formula; symmetry; system; functional; result; experiment
ZrSnS2Se2; Pmn21, #31; 2D sheet, 1 ML; PBEsol; ionization potential 6.26 eV; -
Ag9In2Bi; P4/mmm; neutral In interstitial, 24-atom cell; rev-vdW-DF2; DOS near EF (about ±0.4 eV) 0.276 states/eV per atom; -
MnFe4Co; P3m1, #156; -; MS-PBEl; DOS near EF (about ±0.4 eV) 1.294 states/eV per atom; -
Y2Zn2Al; -; (100) film, about 10 Å thick (on the ordered crystal's own axes), with La for the outermost Y; HSE06; DOS near EF (about ±0.2 eV) 0.800 states/eV per atom; -
Pt2Au; I4/mmm, #139; (1 1 0) facet, slab thickness = 7.9 Å; r²SCAN; "mean nearest-neighbour (NN) spacing 2.761 Å; film thickness (nucleus to nucleus) 6.199 Å; closest atom–atom distance 2.729 Å"; -
ZrB12; Fm-3m, #225; (0 0 1) facet, slab thickness = 11.0 Å; sX-LDA; calculated band gap Eg 0.00 eV; bulk ZrB12 (Fm-3m): band gap 0 eV (a metal, no gap)
BeCd2HgTe4; I-42m; -; PBEsol+D3(BJ); directionally averaged hole effective mass (harmonic mean) 0.150 m₀; -
Fe6B2Ge; Immm; C substituting for B (next to 1 B and 8 Fe), 1 in 8; r²SCAN; "DOS near EF (about ±0.4 eV) 0.611 states/eV per atom; spin polarization near EF -36.49 %; M_tot per cell 52.04 μB; maximum site-projected spin moment 2.486 μB"; -